Calculated properties

L12 Ag$_3$In by DFT-PBEsol → volume 18 Å³/atom [measured: volume = 17.79 Å³/atom (diffraction)]
ZrNb$_2$Ga$_9$ (#12) by PET-OMat-S (machine-learned potential) → volume 17 Å³/atom
cubic perovskite barium stannate by MACE-MPA-0 (machine-learned potential) → volume 15 Å³/atom [measured: volume = 13.87 Å³/atom (diffraction)]
ordered Ta$_{1.5}$Nb$_{0.5}$O$_5$ (#6) by MACE-MPA-0 (machine-learned potential) → volume 17 Å³/atom
ordered PdGe$_{0.5}$Si$_{0.5}$ (#31) by DFT-PBEsol → volume 15 Å³/atom
HfTi$_3$NbN$_5$ (#44) by MACE-MPA-0 (machine-learned potential) → volume 10 Å³/atom
ordered Sn$_{0.5}$Ge$_{0.5}$Sb$_2$Te$_{2.5}$S$_{1.5}$ (#8) by rev-vdW-DF2 → volume 29 Å³/atom
Ca4In4SbAs3 (R3m) by DFT-PBEsol → volume 28 Å³/atom
B3 magnesium selenide by vdW-DF → volume 28 Å³/atom
rhombohedral cadmium metastannate by DFT-PBEsol → volume 13 Å³/atom
ordered AlP$_{0.5}$As$_{0.25}$Sb$_{0.25}$ (#6) by DFT-PBEsol → volume 23 Å³/atom
ordered Zn$_{0.75}$Cd$_{0.25}$Cl$_2$ (#166) by DFT (LDA) → volume 21 Å³/atom